| crystal | space group | theory | static relative permittivity | expt. |
|---|---|---|---|---|
| GaMoO4 | #109 | r2SCAN, with HSE06's ε∞ | 25.5 | - |
| chalcopyrite CuAlSe2 | - | B3LYP | 8.6 | static permittivity 8.28 (in the basal plane, polarised infrared reflectivity) |
| Sr3Ga2O6 | #139 | r2SCANh | 14.7 | - |
| Mg3CdTe4 | #215 | r2SCAN+rVV10 | 7.9 | - |
| YCr(BO3)2 | #148 | r2SCAN+U, with HSE06's ε∞ | 10.7 | - |
| InAl2Sb3 | #9 | r2SCANh | 12.3 | - |
| CaAl2O4 | P21/m | r2SCAN | 9.9 | - |
| Nd3FeO6 | Cmc21 | r2SCAN, with HSE06's ε∞ | 14.4 | - |